Calculated properties

Formula & Space group & Method & Bulk modulus [GPa] & measured \\
\hline
Ta3W3N4 & P4mm & PET-OMat-S (machine-learned potential) & 325 & - \\
triclinic cobalt orthovanadate & P-1, triclinic & DFT-PBEsol & 82 & Co3V2O8 (Cmce): bulk modulus 127 GPa (powder, high-pressure XRD to 9.3 GPa) \\
Y6P3TeSe2 & C2/m & PET-MAD-S 1.6 (machine-learned potential) & 65 & - \\
trigonal CdCo2Ge2 & P-3m1, trigonal & DFT-PBEsol & 131 & - \\